[rev-vdW-DF2] 2H-WSe2 (P63/mmc) (remark: without LO-TO splitting): ω_max(Γ) = 300 cm⁻¹ [lab value: highest zone-centre phonon 310 cm⁻¹ (resonant Raman scattering)]
[GGA-PBE] gallium(II) sulfide, nanosheet, strained -1.5% along both in-plane axes: theoretical band gap = 2.8 eV
[PET-OMat-S (machine-learned potential)] InGaAl2N4 (P-42m), +2% uniaxial strain along [100]: strain energy per atom = 2.654 meV/atom, tension-positive uniaxial stress = 3.486 GPa
[GGA-PBE] zinc-blende boron nitride: harmonic average of the effective mass of holes over crystal directions = 0.523 m0